Calculated properties

According to r²SCAN, Li10Ge5IrO18 in C2 has a formation energy of -1.9 eV atom⁻¹.
At the r²SCAN+rVV10 level, Sn2TlSbO8 in Imm2 shows a formation energy of -1.6 eV atom⁻¹.
At the GGA-PBEsol level, S4P2F12 in C2/m (compare: mixture) shows a PBEsol equilibrium volume of 18.03 Å^3/atom and an energy of formation ΔE_f (GGA-PBEsol) of -2.016 eV atom⁻¹.
At the GGA-PBEsol level, Tl2Hg3S4 in P3m1 shows a volume of 26 Å^3/atom. In experiments on Tl2Hg3S4 (C2/c), the volume is 25.07 Å³/atom (293 K, diffraction).
At the GGA-PBE level, GdMgAg in P-62m shows a theoretical density of 6.56 g/cm^3, an energy relative to competing phases of -47 meV per atom, a cohesive energy of 2.86 eV atom⁻¹ and a total DOS at the Fermi energy of 1.00 per eV per atom.
At the r²SCAN+U level, Fe2Mn3SiO8 in P3m1 shows a net magnetization of 0.4 Bohr magnetons per atom.
At the r²SCAN level, Ca2ScSi2 in P4/mbm shows a theoretical density of 2.52 g/cm^3, an energy relative to competing phases of 131 meV per atom, a cohesive energy of 4.05 eV atom⁻¹ and a total DOS at the Fermi energy of 0.04 per eV per atom.
According to r²SCAN, KNO2 in P21/c has a calculated energy band gap of 3.0 eV.
According to r²SCAN, BiPt3Se5 in R3 has a volume of 22 Å^3/atom.
According to r²SCAN, Bi3Zn4Na in R-3m has a volume of 26 Å^3/atom.
According to r²SCAN+U, Rb2KVF6 in P21/c has a theoretical density of 3.57 g/cm^3 and an energy relative to competing phases of -19 meV per atom. When Rb2KVF6 (elpasolite, Fm-3m) is measured, the density is 3.59 g/cm³ (powder).
At the r²SCAN+U level, MnK3F6 in P21/c shows a volume of 16 Å^3/atom.